Computed values

Calculations on YHSSe (P2₁/m) with DFT-r2SCAN yield a V/N of 20.7 Å³/atom.

Calculations on Zr₆AgGa (Pm3̄) with SevenNet-l3i5 (machine-learned potential) yield a V/N of 21.3 Å³/atom.

With PET-MAD-S 1.6+D3(BJ) (machine-learned potential), we obtain for KRhO2 (R-3m) a V/N of 12.4 Å³/atom.

Calculations on TiVGe2Si2 (C2) with HSEsol yield a V/N of 13.7 Å³/atom.

Calculations on PbHfO₃ (lead hafnate) (R3c) with DFT-r2SCAN yield a V/N of 14.2 Å³/atom. As measured, PbHfO3 (Pbam) has a volume of 14.12 Å³/atom (diffraction).

Calculations on YPdRhGe₂ (I4̄m2) with PET-OMat-S (machine-learned potential) yield a V/N of 18.1 Å³/atom.

With DFT-PBEsol, we obtain for ordered PbSe₀.₅Te₀.₅ (P3m1) (at 0.5 gigapascals) a V/N of 37.8 Å³/atom.

Calculations on hexagonal tungsten disilicide (P6₄22) with DFT-r2SCAN yield a V/N of 13.3 Å³/atom. In experiments on WSi2 (I4/mmm), the volume is 13.48 Å³/atom (diffraction).

With DFT-PBEsol, we obtain for Hf₃Co₂In₃ (P6̄2m) a V/N of 18.0 Å³/atom.

With DFT-PBEsol, we obtain for CdS (R3m) (+1.5% biaxial strain in the (0001) plane) a V/N of 25.1 Å³/atom. Experimentally, unstrained CdS (F-43m) has a volume of 24.81 Å³/atom (diffraction).

Calculations on In2BiSe (R-3m) with rev-vdW-DF2 yield a V/N of 29.0 Å³/atom.

Calculations on Ga₂AlSbAs₂ (C222) with r2SCAN+SOC yield a V/N of 20.3 Å³/atom.